Benchmark for YbB12 (Fm-3m)

Bulk modulus: calculated: r²SCAN+rVV10 217 GPa; LDA 227 GPa; r²SCAN 215 GPa | experiment: 201.5 GPa (single crystal, 0 K, ultrasonic pulse-echo)
Lattice constant a: calculated: r²SCAN 7.463 Å; PBEsol 7.432 Å | experiment: 7.46 Å (160 K, diffraction); 7.471 Å (UB12 type)
Volume: calculated: PBEsol 7.891 Å³/atom; SCAN+rVV10 7.977 Å³/atom; r²SCAN+rVV10 7.97 Å³/atom; r²SCAN 8 Å³/atom; PBEsol+D3(BJ)-ATM 7.773 Å³/atom; MACE-MPA-0 (machine-learned potential) 7.999 Å³/atom; HSE06 8.015 Å³/atom; LDA 7.7 Å³/atom; PET-OMat-S (machine-learned potential) 7.958 Å³/atom | experiment: 7.98 Å³/atom (120 K, diffraction); 7.98 Å³/atom (100 K, diffraction); 7.99 Å³/atom (293 K, diffraction)